| compound | symmetry | system | expt. | functional | remark | calculated min. direct gap [eV] |
|---|---|---|---|---|---|---|
| rhombohedral bismuth telluride | R-3m | - | smallest direct gap 0.18 eV | DFT (LDA) | - | 0.155 |
| cubic Br4 Ge1 Sr4 | P-43m | - | - | PBE+D3(BJ) | doubtful: the gap is so narrow that the bands may be crossed or inverted | 0.128 |
| rhombohedral K4 P2 Zn1 | R-3m | - | - | PBE+rVV10L | - | 1.047 |
| thortveitite-type Mg2As2O7 | C2/m | - | - | PBE0@PBE | - | 5.688 |
| cubic rubidium hexachlorostannate | Fm-3m | lattice parameters set to Rb2SnBr6 values | - | r²SCAN0 | - | 5.156 |
| tetragonal lead titanate | P4mm | - | - | DFT (LDA) | - | 2.801 |
| orthorhombic Cd3 F8 Zn1 | Cmmm | - | - | revPBE | - | 3.023 |
| MgSnN2 | P3m1 | at 5 GPa | MgSnN2 (alloy, Fm-3m) at ambient pressure: band gap 2.3 eV | DFT-r2SCAN | - | 0.189 |
| titanium dioxide(B) | C2/m | +1.2% [001] uniaxial strain | unstrained TiO2 (anatase, I41/amd): smallest direct gap 3.5 eV | GFN1-xTB (tight binding) | - | 2.134 |
| orthorhombic K2 Nb1 O6 Ta1 | Amm2 | under biaxial strain of -1.5% in the (001) plane | - | DFT-PBE | - | 2.125 |
| monoclinic Ge1 N8 Si5 | Pm | - | - | DFT-PBEsol | - | 4.029 |
| LaAlO3 | P3m1 | - | LaAlO3 (perovskite, R-3c): band gap 5.6 eV | DFT-HSE06 | - | 3.973 |
| monoclinic Al1 Ga7 N8 | Cm | -1.5% axial strain along [010] at fixed cross-section | - | HSE06@PBE | - | 3.268 |
| orthorhombic B2 N1 P1 | Cmm2 | at a pressure of 1.5 GPa | - | PBE+D3(BJ) | - | 0.755 |
| fluorite calcium fluoride | - | +1.5% [110] uniaxial strain | unstrained CaF2 (fluorite, Fm-3m): smallest direct gap 11.7 eV (single crystal, Γ15-Γ1 interband transition, above exciton peak, reflection spectra) | GW (G0W0@PBE) | - | 10.77 |
| orthorhombic Na4 O8 S1 Se1 | F222 | -1.2% [100] uniaxial strain | - | DFT-r2SCAN | - | 4.706 |
| HgBi2TiO6 | P4mm | at 6 GPa | - | PBE+D3(BJ) | - | 2.087 |
| monoclinic Mg4 O7 Zn3 | Cm | - | - | PBE+D3 | - | 2.565 |
| orthorhombic Hf1 O6 Pb2 Zr1 | Amm2 | - | - | DFT-PBEsol | - | 2.824 |
| wurtzite SiGe | P63mc | - | - | GFN1-xTB (tight binding) | - | 1.044 |
| trigonal C8 Ge1 Si7 | P3m1 | +2% [0001] uniaxial strain | - | rVV10 | - | 3.427 |
| tetragonal rubidium lanthanum tantalate | P4/mmm | - | - | revPBE | - | 2.492 |
| PbGeBr6 | P312 | on the lattice of PbSnBr6 | - | DFT-HSE06 | - | 2.330 |
| tetragonal O6 Pb2 Sn1 Zr1 | P4/mmm | - | - | HSE06@PBE | - | 3.538 |
| rhombohedral S3 Se1 Te1 Zn5 | R3m | under biaxial strain of -3.6% in the (0001) plane | - | r²SCAN0 | - | 1.822 |
| GeAsSe | - | sheet, +2% uniaxial strain in its plane, at right angles to a shortest lattice vector, other dimensions held | - | DFT-PBEsol | - | 1.633 |
| In3P2As | P3m1 | -1.5% biaxial strain in the (0001) plane | - | GW (G0W0@PBE) | - | 0.629 |
| In2GaAlO6 | P-6m2 | - | - | DFT-HSE06 | - | 3.535 |
| SrMnBi2 | I-4m2 | +0.75% uniaxial strain along [110] | - | B3LYP | doubtful: the step to a band edge, which was taken from another method's bands, may not hold here | 1.028 |
| MoO3-II | P21/m | - | MoO3 (orthorhombic alpha-MoO3, Pnma): smallest direct gap 3.2 eV (nanostructure, diffuse reflectance spectroscopy) | GW (G0W0@PBE) | - | 4.023 |
| tetragonal Li4 N2 Sr1 | I4_1/amd | under biaxial strain of -1% in the (001) plane | - | DFT-r2SCAN | - | 1.663 |
| orthorhombic Ba1 O6 Sr1 Zr2 | Amm2 | - | - | PBE0@PBE | - | 6.128 |